Calculated properties

With DFT (r2SCAN), we obtain for Ag2Sn (Fm-3m) an average volume per atom of 22.6 Å³ per atom.

Calculations on cubic BAs (external pressure of 16 GPa) with DFT (PBE) yield an average volume per atom of 12.7 Å³ per atom. In the lab, BAs (F-43m) at ambient pressure shows a volume of 13.63 Å³/atom (diffraction).